Simulation summary

Task: estimate the r²SCAN result for a (100)-oriented surface of AgCuIn$_4$ intermetallic (No. 97) (6.8 Å thick film).
Answer: WF 4.25 eV

As measured, Cs2TeCl6 (Fm-3m) has a = 10.47 Å (K2PtCl6 type (J1_1)) and a density of 3.49 g/cm³ (K2PtCl6 type, 298 K, pycnometry in toluene).
Task: estimate the GGA-PBE result for vacancy-ordered double perovskite Cs$_2$TeCl$_6$.
Answer: cell parameter a 10.84 angstrom, density 3.159 g/cm³, mean nearest-neighbour (NN) spacing 2.860 angstrom and average distance from Cs to its 12 nearest neighbors 3.835 angstrom

Q: What does HSE give for a (010)-oriented surface of Sn$_3$SeTe$_2$ (No. 12) (13.1 Å thick film)?
A: The electron affinity (EA) is 3.80 eV.

When bulk CuInS2 (chalcopyrite, I-42d) is measured, the band gap is 1.54 eV (298 K).
Q: What does GGA-PBEsol give for the (110) surface of chalcopyrite CuInS2 (I-42d) (7.9 Å film)?
A: The calculated band gap E$_g$ is 0.65 eV.

Experimentally, Al (Fm-3m) has a mean surface energy of 1.08 J/m² (at the melting point).
Q: What does r2SCAN+D4 give for a (001)-oriented surface of alpha-Al (6.0 Å thick film)?
A: The E$_{surf}$ is 1.21 J/m2.

Measurements on bulk HfO2 (phase not stated) find a smallest direct gap of 5.9 eV.
Task: estimate the HSE06@PBE result for the (100) surface of HfO2 (P42/nmc) (5.3 Å film).
Answer: calculated lowest direct bandgap 4.248 eV

Task: estimate the GGA-PBEsol result for Sn$_3$SiGe$_2$ (No. 44).
Answer: cell parameter a 4.262 angstrom, b 4.290 angstrom and unit-cell parameter c 18.30 angstrom

As measured, CuGaSe2 (I-42d) has a volume of 21.76 Å³/atom (293 K, diffraction).
Task: estimate the PET-OMAD-S (machine-learned potential) result for chalcopyrite CuGaSe2 (I-42d).
Answer: volume 21.5 A^3/atom

Q: What does HSE06@PBE give for a (001)-oriented surface of ordered Ge$_{0.5}$Si$_{0.5}$O$_2$ (No. 14) (7.1 Å thick film)?
A: The calculated lowest direct bandgap is 4.865 eV.

Q: What does PBE+D3(BJ) give for a sheet of WS2 (P63/mmc) (2 layers)?
A: The energy of cleavage is 0.57 J/m2.

Q: What does GGA-PBE give for a (010)-oriented surface of MoAl$_2$ intermetallic (No. 65) (12.1 Å thick film)?
A: The mean nearest-neighbour (NN) spacing is 2.643 angstrom, the distance between the top and bottom atomic planes of the slab is 10.52 angstrom and the min. internuclear distance is 2.545 angstrom.

Q: What does HSE06@PBE give for In$_2$GaP$_3$ (indium gallium phosphide) (No. 44)?
A: The calculated band gap E$_g$ is 1.63 eV.

Q: What does HSE06@PBE give for the (010) surface of SnSiO4 (Cmmm) (13.0 Å film)?
A: The electron affinity (EA) is 5.55 eV.

Task: estimate the GGA-PBEsol result for Ta2Nb2As4Sb3P (Cm).
Answer: enthalpy of mixing ΔH$_{mix}$ from the Cm end members TaNbAs$_2$P$_2$ and TaNbAs$_2$Sb$_2$ 27.67 meV per atom

Task: estimate the revPBE result for a neutral C interstitial defect in beta-Co (27-atom host supercell).
Answer: D(E) averaged from about 0.4 eV below to about 0.4 eV above E$_F$ 1.096 states/eV per atom, spin polarization around the Fermi energy -55.67 %, total spin moment m$_s$ of the cell 39.53 μ_B and maximum spin magnetic moment on a single atom 1.707 μ_B

Task: estimate the HSEsol result for neutral interstitial Ti in Ba$_2$TiPbO$_6$ (barium titanium lead oxide) (No. 99) (30-atom host supercell).
Answer: calculated widest gap in the density of states around E$_F$ 2.259 eV and calculated ε(lowest unoccupied) − ε(highest occupied) 2.259 eV